When SnSi7 [Cm] is calculated with GFN1-xTB (tight binding), the volume is 23.0 Å³/atom. We ran WC on PbCdS₂ [R3̄m] and found that its volume is 22.5 Å³/atom. We ran PBEsol on CdMg₃Sn₂O₈ [Imm2] and found that its electron effective mass is 0.26 m_e. When GaAlNP [P3m1] is calculated with r²SCAN+rVV10, the elastic constant C44 is 54.18 GPa. When W₄Mo₃N₇ [P6̄m2] (P-6m2 order with 7% unlike pairs) is calculated with PBE, the theoretical band gap is 0.00 eV. We ran SCAN on PbSrNb₂O₆ [P4/mmm] and found that its density of states within about 0.2 eV of the Fermi level is 0.320 states/eV per atom. We ran MACE-MPA-0+D3(BJ) (machine-learned potential) on YScAlN3 [Imm2] (remark: without LO-TO splitting) and found that its highest zone-center phonon is 608 cm-1. We ran PBE on high cristobalite (SiO₂) (+2.4% uniaxial strain along [001]) and found that its volume is 17.7 Å³/atom. When unstrained SiO2 (Fd-3m) is measured, the volume is 15.04 Å³/atom (diffraction). We ran MACE-MPA-0 (machine-learned potential) on TiSiO4 [I-4] (remark: without LO-TO splitting) and found that its highest zone-center phonon is 963 cm-1. When LiBrF6 [R-3] is calculated with vdW-DF-C09 (remark: doubtful: it relaxed to a cell whose proportions differ from the given one's by over 8%), the electron effective mass is 4.75 m_e. When Ge₅C₃ [P3m1] (at 12 GPa) is calculated with r2SCAN, the density is 6.579 g/cm³, the mean distance to the nearest neighbour is 2.032 Å, the shortest distance from Ge to its first shell of neighbours is 1.872 Å, the longest distance from Ge to its first shell of neighbours is 2.773 Å and the change in volume is -19.38 %. We ran r2SCAN on LaYAl₂O₆ [P4/mmm] (remark: doubtful: it includes the strain energy of another functional's geometry) and found that its formation energy is -3.63 eV/atom. We ran HSEsol on soda niter (NaNO₃) and found that its theoretical smallest direct gap is 5.261 eV. We ran rigid-ion Morse (force field) on ordered Zr₀.₇₅Ti₀.₂₅O₂ [Amm2] (-1% uniaxial strain along [100]) (remark: doubtful) and found that its energy relative to the unstrained cell is 0.891 meV/atom and its uniaxial stress, positive in tension is -2.608 GPa. We ran r2SCAN on V₃Co₂NiSi₃ [P3m1] (+0.8% uniaxial strain along [1-100]) (remark: doubtful: the run may have ended in a false, metastable or unconverged electronic or spin state) and found that its magnetic moment is 0.11 μB/atom. We ran LDA on PtGe₂Se₃ [Immm] and found that its density of states within about 0.2 eV of the Fermi level is 0.365 states/eV per atom. We ran PBE on YNi₂B₂C [I4/mmm] (at 9 GPa) and found that its resistivity times mean free path, ρλ (along c) is 12.84 10⁻¹⁶ Ω m². When MgZnSn2O6 [R3] (at 6 GPa) is calculated with PBEsol, the lowest optical phonon at the zone centre (negative if imaginary) is 137.8 cm⁻¹, the mean electronic relative permittivity is 4.232, the long-wavelength refractive index (mean over directions) is 2.057 and the birefringence (extraordinary less ordinary index) is -0.079. We ran PET-MAD-S 1.6 (machine-learned potential) on TiTa₂NbAl₁₂ [Pmmm] and found that its volume is 15.6 Å³/atom. When TiNbC2 [R-3m] (+5.4% shear strain between [1-100] and [11-20]) is calculated with r2SCAN, the mean distance to the nearest neighbour is 2.161 Å, the shortest distance from C to its first shell of neighbours is 2.151 Å and the longest distance from C to its first shell of neighbours is 2.250 Å. We ran PBE on InAl3P2As2 [Pm] (+2.4% biaxial strain in the (001) plane, other dimensions held) and found that its hole mass (harmonic mean over directions) is 0.192 m_e, its energy relative to the unstrained cell is 13.39 meV/atom and its mean in-plane stress, positive in tension is 3.635 GPa. We ran PBEsol on Ti₂CN [P4/mmm] (at 6 GPa) and found that its change in volume is -2.003 %. When 4H diamond (C) [P63/mmc] is calculated with LDA, the elastic Debye temperature is 2274 K. As measured, C (diamond, 3-layer polytype, Fd-3m) has a Debye temperature of 1860 K (calorimetric, fitted where Cm = half of 3R). When PbCdSeTe [R3m] is calculated with PBEsol, the lowest optical phonon at the zone centre (negative if imaginary) is 60.08 cm⁻¹. When NdFeNi₄ [P6̄m2] (at 8 GPa) is calculated with PBEsol, the change in volume is -4.748 %. When Cu₃BiP₂Cl₂ [Fmm2] (at 3 GPa) is calculated with rSCAN, the theoretical smallest direct gap is 0.591 eV. We ran TPSS on Mn₂BiCl [P4mm] (remark: doubtful) and found that its density of states within about 0.4 eV of the Fermi level is 0.584 states/eV per atom. We ran PBEsol on Sn₅Ge₃Si₄ [P3m1] and found that its volume is 26.4 Å³/atom. We ran PBE on Ba₂TiNbO₆ [P4/mmm] and found that its density is 6.258 g/cm³, its mean distance to the nearest neighbour is 2.194 Å, its lattice constant a is 4.079 Å, its lattice constant c is 8.155 Å and its mean distance from the Ba site to its 12 nearest neighbours is 2.885 Å. When InAl₅P₆ [Cm] is calculated with rSCAN (remark: doubtful: it includes the strain energy of another functional's geometry), the formation energy is -0.69 eV/atom. When Ta₂CP [P6₃/mmc] is calculated with PET-OMAD-S (machine-learned potential), the bulk modulus is 237 GPa. When ordered GaP₀.₂As₀.₈ [I4̄m2] is calculated with AM05 (remark: doubtful: it includes the strain energy of another functional's geometry), the formation energy is -0.35 eV/atom.